Q: What does DFT-HSE06 give for NaGaGe (space group P63/mmc) (on the lattice of NaGaSi)?
A: The calculated band gap is 0.69 eV.

Q: What does PBEsol+D3(BJ) give for Al2AsSb (space group P-4m2) (-0.5% uniaxial strain along [110])?
A: The strain energy per atom is 0.131 meV/atom and the axial stress under uniaxial loading (tensile positive) is -0.301 GPa.

Q: What does DFT-HSE06 give for Ge2BiSbSe5 (space group Cm) (+1% uniaxial strain along [100])?
A: The calculated band gap is 0.43 eV.

Task: estimate the PET-MAD-S 1.6 (machine-learned potential) result for Zr3Sn (space group Pm-3m).
Answer: volume per atom 22.0 A^3/atom
In the lab, Zr3Sn (Pm-3n) shows a volume of 22.31 Å³/atom (diffraction).

Q: What does PET-OMAD-S+D3(BJ) (machine-learned potential) give for Mg3AlGaSe6 (space group R3m) (remark: without LO-TO splitting)?
A: The ω_max(Γ) is 369 cm-1.

Q: What does N12-SX give for MgSiSe3 (space group R-3)?
A: The calculated smallest direct gap is 1.944 eV.

Task: estimate the DFT-PBEsol result for YSc2Cu3O6 (space group C2/m) (remark: doubtful: it relaxed to a cell whose proportions differ from the given one's by over 8%).
Answer: compression modulus 141 GPa

Q: What does PET-OMat-S (machine-learned potential) give for ScPdCoIn (space group F-43m)?
A: The E_form is -0.50 eV/atom.

Task: estimate the r2SCAN+D3(BJ) result for epsilon-indium monoselenide (+0.8% uniaxial strain along [0001]).
Answer: minimum optical phonon frequency ω_min at the Γ point (imaginary modes negative) 16.39 cm-1

Task: estimate the DFT-PBEsol result for Cs3Li3As2 (space group R-3m) (remark: without LO-TO splitting).
Answer: ω_max(Γ) 484 cm-1

Q: What does DFT (LDA) give for Au3TaTe4 (space group P-43m)?
A: The volume per atom is 28.7 A^3/atom.

Q: What does DFT-r2SCAN give for K3NbO4 (space group Imm2)?
A: The volume per atom is 22.5 A^3/atom.